With LDA, we obtain for W$_2$MoO$_9$ (P4/mmm) (2 GPa) a density of states within about 0.4 eV of the Fermi level of 0.230 states/eV per atom.
With PBEsol, we obtain for B2 AgZn a density of states within about 0.2 eV of the Fermi level of 0.235 states/eV per atom and a mean Fermi velocity of 14.22 10⁵ m/s.
With r2SCAN+rVV10, we obtain for MoReSe$_4$ (P$\bar{6}$m2) a density of states within about 0.2 eV of the Fermi level of 0.374 states/eV per atom, a spin polarisation near the Fermi level of 78.48 % and a largest spin moment on one atom of 0.912 μB.
Calculations on fcc Cu with LDA yield a volume of 10.9 Å³ per atom. As measured, it has a volume of 11.83 Å³/atom (diffraction).